Computed values

According to G0W0@r2SCAN, TaSe₂Br₂ in No. 12 (start: r²SCAN) has a least direct gap by G0W0 from r2SCAN of 1.83 eV and an excess of the least direct gap over the band gap by G0W0 from r2SCAN of 0.10 eV.
According to r2SCAN, for the best-conducting or the mean polarisation, Sn₂ZrHf₃C₂ in No. 156 has an energy of the lowest plasmon for the best-conducting or the mean polarisation of 17.99 eV.
When Au2SrO4 (I41/a) is measured, the volume is 13.88 Å³/atom (diffraction). According to r2SCAN, Au₂SrO₄ in No. 88 has a volume of 14.1 Å³ per atom.
According to r2SCAN+rVV10, Pb₆Te₄O₁₂Br₄ in No. 12 has a largest Brillouin figure n⁷p²/ρv of 752.5 10⁻⁹ m² s/kg, a change of the mean refractive index with pressure of 24.12 10⁻³ per GPa and a largest acousto-optic figure of merit for longitudinal sound of 51.7 10⁻¹⁵ s³/kg.